[MACE-MPA-0 (machine-learned potential)] ZrIr8 (I4/mmm) (remark: without LO-TO splitting): highest zone-center phonon = 217 cm-1
[GGA-PBEsol] Pd3Au2Ga2 (C2/m) (remark: without LO-TO splitting): highest zone-center phonon = 216 cm-1
[r²SCAN] Ba2TlPCl2 (P-6m2), -2.25% [1-100] uniaxial strain, lateral dimensions fixed (remark: without LO-TO splitting): highest zone-center phonon = 257 cm-1
[r²SCAN] NbPSe (P4/nmm) (remark: without LO-TO splitting): highest zone-center phonon = 389 cm-1
[PET-OMat-S (machine-learned potential)] VRuCo2 (P4/mmm) (remark: without LO-TO splitting): highest zone-center phonon = 241 cm-1
[MACE-MPA-0 (machine-learned potential)] Ta6AlGaP (P-6) (remark: without LO-TO splitting): highest zone-center phonon = 358 cm-1
[GGA-PBEsol] WAlSe4 (Cmmm) (remark: without LO-TO splitting): highest zone-center phonon = 352 cm-1
[rigid-ion Morse (force field)] ZrGeO4 (I-4m2) (remark: doubtful: it relaxed to a cell whose proportions differ from the given one's by over 8%; without LO-TO splitting): highest zone-center phonon = 981 cm-1 [experimental value: ZrGeO4 (I41/a): highest zone-centre phonon 802 cm⁻¹ (powder, Raman spectroscopy)]
[PET-MAD-S 1.6 (machine-learned potential)] Mg2Hg5STe6 (Cm) (remark: without LO-TO splitting): highest zone-center phonon = 326 cm-1
[PET-OMat-S (machine-learned potential)] NbRuCoPt (Pmmm) (remark: without LO-TO splitting): highest zone-center phonon = 214 cm-1
[GGA-PBEsol] Mn2Fe3Ni5 (P4/mmm) (remark: without LO-TO splitting): highest zone-center phonon = 291 cm-1
[PET-OMat-S (machine-learned potential)] Sc4GeSe3 (Cmmm) (remark: without LO-TO splitting): highest zone-center phonon = 252 cm-1
[r²SCAN] CsTl2TaSe4 (I-42m) (remark: without LO-TO splitting): highest zone-center phonon = 274 cm-1
[PET-MAD-S 1.6 (machine-learned potential)] InBPSb (P-4m2) (remark: without LO-TO splitting): highest zone-center phonon = 715 cm-1
[GGA-PBEsol] Cd3Zn8 (C2/m) (remark: without LO-TO splitting): highest zone-center phonon = 200 cm-1
[PET-MAD-S 1.6 (machine-learned potential)] Cd2GeSiAs4 (I-42m) (remark: without LO-TO splitting): highest zone-center phonon = 375 cm-1
[MACE-MPA-0 (machine-learned potential)] BaS6 (C2/c) (remark: without LO-TO splitting): highest zone-center phonon = 434 cm-1
[GGA-PBEsol] Co6PtGe4 (P3m1) (remark: without LO-TO splitting): highest zone-center phonon = 322 cm-1
[MEAM (force field)] hcp Cu (P63/mmc) (remark: without LO-TO splitting): highest zone-center phonon = 219 cm-1
[GGA-PBEsol] InGe2Te3 (Immm) (remark: without LO-TO splitting): highest zone-center phonon = 140 cm-1
[PET-OMat-S (machine-learned potential)] Ru3Ir2Co5 (P3m1) (remark: without LO-TO splitting): highest zone-center phonon = 276 cm-1
[GGA-PBEsol] L12-ordered AgCu3 (remark: without LO-TO splitting): highest zone-center phonon = 231 cm-1
[GGA-PBEsol] K2Li2HfSe4 (C2/m) (remark: without LO-TO splitting): highest zone-center phonon = 427 cm-1
[MACE-MPA-0 (machine-learned potential)] Rh3MnAs4 (Pm) (remark: without LO-TO splitting): highest zone-center phonon = 244 cm-1
[CAM-B3LYP+SOC] TlLuTe2 (P63/mmc) (remark: without LO-TO splitting): highest zone-center phonon = 160 cm-1
[SevenNet-l3i5 (machine-learned potential)] Li2ZnGeO4 (I-42m) (remark: without LO-TO splitting): highest zone-center phonon = 676 cm-1
[MACE-MPA-0 (machine-learned potential)] BaSr2Ca3O6 (C2) (remark: without LO-TO splitting): highest zone-center phonon = 464 cm-1
[PET-MAD-S 1.6+D3(BJ) (machine-learned potential)] BeMg3S2Se2 (R3m) (remark: without LO-TO splitting): highest zone-center phonon = 602 cm-1
[HSE] Nb3MoC4 (I4/mmm) (remark: without LO-TO splitting): highest zone-center phonon = 623 cm-1
[SevenNet-l3i5 (machine-learned potential)] LiRuBi2O6 (R3) (remark: not the ground state; without LO-TO splitting): highest zone-center phonon = 576 cm-1
[GGA-PBEsol] ReCoIn (I4mm) (remark: without LO-TO splitting): highest zone-center phonon = 246 cm-1
[GGA-PBEsol] CuAu-ordered InGaP2 (P-4m2), under biaxial strain of -2.4% in the (001) plane (remark: without LO-TO splitting): highest zone-center phonon = 351 cm-1 [experimental value: unstrained InGaP2 (alloy, F-43m): highest zone-centre phonon 372 cm⁻¹ (infrared transmission)]